When InSe₂Y (#38) is calculated with r²SCAN (remark: without LO-TO splitting), the maximum zone-center phonon frequency (no LO-TO splitting) is 211 cm⁻¹.

We ran r²SCAN on As₄GeSnZn₂ (#82) (remark: without LO-TO splitting) and found that its maximum zone-center phonon frequency (no LO-TO splitting) is 257 cm⁻¹.

We ran HSE on PtRuSc₂ (#123) (remark: without LO-TO splitting) and found that its maximum zone-center phonon frequency (no LO-TO splitting) is 351 cm⁻¹.

We ran PET-OMAD-S (machine-learned potential) on MgCdZnS3 (Cm) (remark: without LO-TO splitting) and found that its maximum zone-center phonon frequency (no LO-TO splitting) is 348 cm⁻¹.

We ran r²SCAN on ILaN₂Th (#11) (remark: without LO-TO splitting) and found that its maximum zone-center phonon frequency (no LO-TO splitting) is 601 cm⁻¹.

We ran optB88-vdW on Pb3GeSn2 (P3m1) (remark: without LO-TO splitting) and found that its maximum zone-center phonon frequency (no LO-TO splitting) is 172 cm⁻¹.

When wurtzite GaAs (P63mc) (-1% biaxial strain in the (11-20) plane) is calculated with r²SCAN (remark: without LO-TO splitting), the maximum zone-center phonon frequency (no LO-TO splitting) is 270 cm⁻¹. As measured, GaAs (P63mc) has a highest zone-centre phonon of 267 cm⁻¹ (nanostructure, Raman scattering at room temperature).

We ran PET-OMat-S (machine-learned potential) on RuTa₅ (#12) (remark: without LO-TO splitting) and found that its maximum zone-center phonon frequency (no LO-TO splitting) is 193 cm⁻¹.

We ran GGA-PBEsol on In2Ga2AlN5 (Imm2) (remark: without LO-TO splitting) and found that its maximum zone-center phonon frequency (no LO-TO splitting) is 695 cm⁻¹.

We ran r²SCAN on CGaMo₂ MAX phase (#194) (remark: without LO-TO splitting) and found that its maximum zone-center phonon frequency (no LO-TO splitting) is 608 cm⁻¹.

We ran PET-MAD-S 1.6 (machine-learned potential) on ordered Mg₃In₀.₅Al₀.₅ (#123) (remark: without LO-TO splitting) and found that its maximum zone-center phonon frequency (no LO-TO splitting) is 264 cm⁻¹.

We ran PET-OMat-S (machine-learned potential) on AsCa₂MgSb (#36) (remark: without LO-TO splitting) and found that its maximum zone-center phonon frequency (no LO-TO splitting) is 281 cm⁻¹.

We ran GGA-PBEsol on Ba2AgCu (R3m) (-3% biaxial strain in the (11-20) plane, other dimensions held) (remark: without LO-TO splitting) and found that its maximum zone-center phonon frequency (no LO-TO splitting) is 171 cm⁻¹.

We ran GGA-PBEsol on tetragonal O₃SrTi (+1.2% shear strain between [110] and [001]) (remark: without LO-TO splitting) and found that its maximum zone-center phonon frequency (no LO-TO splitting) is 820 cm⁻¹. Experimentally, unstrained O3SrTi (cubic perovskite, Pm-3m) has a highest zone-centre phonon of 546.1 cm⁻¹ (single crystal, 300 K, FTIR reflectivity).

We ran HSE on FeNbO₆PbSr (#216) (remark: not the ground state; without LO-TO splitting) and found that its maximum zone-center phonon frequency (no LO-TO splitting) is 849 cm⁻¹.

We ran HSE on Sc2GeS (R-3m) (remark: without LO-TO splitting) and found that its maximum zone-center phonon frequency (no LO-TO splitting) is 276 cm⁻¹.